DFT results

HSE06@PBE gives Pb2MgSeTe2 [I4mm] a calculated band gap of 0.70 eV. HSE06@PBE predicts that the (1 0 0) face of Ga$_3$AsP$_2$ [Cmc2$_1$, #36] (17.5 Å film) has an ionization potential of 5.52 eV. GGA-PBEsol gives the B$_{\mathrm{N}}$ defect in Mo$_2$Ti$_2$CN [I$\bar{4}$m2, #119] (1 in 5) a density of states within about 0.4 eV of the Fermi level of 0.656 states/eV per atom. optB88-vdW predicts that the (11$\bar{2}$0) face of Sn$_2$STe [R$\bar{3}$m, #166] (8.5 Å film) has an electron affinity of 3.92 eV. GGA-PBEsol predicts that the (1 0 1) face of RhZr$_2$ [I4/mcm, #140] (8.4 Å film) has a surface energy of 1.94 J/m². GGA-PBEsol gives the (0001) face of beta-Sn$_3$N$_4$ (8.6 Å film) an electron affinity of 5.74 eV. AM05 predicts that AgCu$_2$TeS$_3$Cl [Cm, #8] has a volume of 21.2 Å³ per atom. GGA-PBEsol predicts that the (11$\bar{2}$0) face of WC-type TaAs (11.8 Å film) has a surface energy of 2.29 J/m². In experiments on Cu3Se2 (P-421m), a = 6.402, c = 4.279 Å (umangite) and the density is 6.604 g/cm³ (umangite, tetragonal, 298 K, natural mineral). GGA-PBEsol gives umangite (Cu$_3$Se$_2$) a lattice constant a of 6.238 Å, a lattice constant c of 4.333 Å, a density of 6.867 g/cm³, a mean distance to the nearest neighbour of 2.420 Å and a shortest distance between two atoms of 2.399 Å. SevenNet-0 (machine-learned potential) predicts that the neutral B$_{\mathrm{i}}$ defect in Ru$_2$ThB$_2$ [Fddd, #70] (30-atom cell, from the pure elements) (remark: doubtful) has a formation energy of 0.89 eV. r²SCAN gives the neutral Sn$_{\mathrm{Si}}$ defect (next to 2 Si and 2 Sn) in Sn$_6$Ge$_3$Si$_5$ [P1, #1] (28-atom cell) a density of states within about 0.4 eV of the Fermi level of 0.074 states/eV per atom. GGA-PBE predicts that the Ge$_{\mathrm{Al}}$ defect (site 3 of 6) in Al$_2$PAs [P3m1, #156] (1 in 24) (remark: doubtful: the moment doesn't fit the electron count, so bands are partly filled on this k-mesh) has a net spin moment of the cell of 0.556 μB and a largest spin moment on one atom of 0.060 μB. revPBE+D3(BJ) predicts that the (1 1 0) face of fluorite-type LuH$_2$ [Fm$\bar{3}$m, #225] (10.6 Å film) has a work function of 1.79 eV. PBE+D3(BJ) gives a sheet of TiSnSe4 [C2/m] (3 layers) a cleavage energy of 0.42 J/m². GGA-PBEsol predicts that the (0 0 1) face of CdFeNa$_2$As$_2$ [P$\bar{4}$m2, #115] (14.4 Å film) has a surface energy of 0.23 J/m². In the lab, TiO2 (rutile, P42/mnm) shows a mean surface energy of 2.2 J/m² (surface enthalpy). rSCAN gives the (001) surface of TiO2 [Pnma] (9.0 Å film) (remark: doubtful: it includes the strain energy of another functional's geometry) a surface energy of 0.83 J/m². PBEsol+D3 predicts that a neutral Cu interstitial in trigonal Se [P3221] (27-atom cell, from the pure elements) (remark: doubtful: it includes the strain energy of another functional's geometry) has a formation energy of 1.25 eV. TPSS gives the N$_{\mathrm{C}}$ defect (site 2 of 6) in SiC [Pm, #6] (1 in 12) a density of states within about 0.4 eV of the Fermi level of 0.036 states/eV per atom. r²SCAN predicts that Ni$_5$Co$_3$Nb$_3$ [Cm, #8] has a net magnetic moment of 0.20 μB per atom. GGA-PBE predicts that Na2AlGaSi4O12 [C2] has a volume of 10.7 Å³ per atom. GGA-PBEsol predicts that the neutral V$_{\mathrm{N}}$ defect in Ca$_2$NI [R$\bar{3}$m, #166] (28-atom cell) has a mean outward shift of the defect site's first shell of neighbours of 0.176 Å and a largest shift of a host atom of 0.181 Å. GGA-PBE predicts that the (11$\bar{2}$0) face of AlLuO$_3$ [R3c, #161] (10.5 Å film) has a surface energy of 1.28 J/m². r²SCAN predicts that a neutral N vacancy in GeSi2N4 [I-42d] (28-atom cell) has a net spin moment of the cell of 1 μB and a largest spin moment on one atom of 0.224 μB. As measured, unstrained ReO3 (P6322) has a = 4.85, c = 4.48 Å (powder X-ray diffraction). GGA-PBEsol gives ReO3 [P6322] (under +1.5% of biaxial strain in the (0001) plane) a lattice constant a of 4.920 Å. DFT-LDA gives the neutral V$_{\mathrm{Te}}$ defect (site 6 of 6) in a sheet of BiSb$_3$Te$_6$ (20-atom cell) an electron affinity of 4.56 eV. rev-vdW-DF2 gives Sb$_4$SSe$_3$Te$_2$ [P1, #1] a calculated widest gap near the Fermi level of 0.411 eV and a calculated gap between filled and empty levels of 0.411 eV. SCAN predicts that GaAl$_5$In$_2$As$_8$ [Imm2, #44] (remark: doubtful: it includes the strain energy of another functional's geometry) has an energy of mixing from InGa3As4 and InAl3As4 in the Amm2 structure of 0.893 meV/atom. LAK predicts that a neutral Ti-on-Zr antisite in ZrTiC2 [R-3m] (28-atom cell, from the pure elements) (remark: doubtful: it includes the strain energy of another functional's geometry) has a formation energy of 0.04 eV. GFN1-xTB (tight binding) gives SnSi$_3$ [P$\bar{4}$m2, #115] a volume of 24.1 Å³ per atom. rSCAN gives the (11$\bar{2}$0) face of Al$_3$Ga$_2$As$_5$ [R3m, #160] (8.1 Å film) an ionization potential of 5.52 eV. In experiments on InAs (wurtzite, P63mc), the band gap is 0.44 eV (nanostructure, 300 K, polarized photocurrent spectroscopy). HSEsol predicts that the (11$\bar{2}$0) face of WZ InAs (4.3 Å film) has a calculated band gap of 2.43 eV. PBE+D3(BJ) gives I substituting for Se (next to 3 Mo) in TiMoSe4 [P-6m2] (1 in 16) a density of states within about 0.4 eV of the Fermi level of 0.273 states/eV per atom.